Calculated properties

With SCAN, we obtain for spinel CuV$_{2}$S$_{4}$ a spin magnetic moment of Cu of 0.12 Bohr magnetons and a spin magnetic moment of V of 1.46 Bohr magnetons.
Calculations on monoclinic CuF$_{2}$ with AM05 yield a spin magnetic moment of Cu of 0.56 Bohr magnetons. Experimentally, it has an ordered moment of 0.75 μB (for Cu, at 1.9 K, by neutron diffraction, on a powder).
With r²SCAN+U, we obtain for CuSiO$_{3}$·H$_{2}$O dioptase a spin magnetic moment of Cu of 0.74 Bohr magnetons.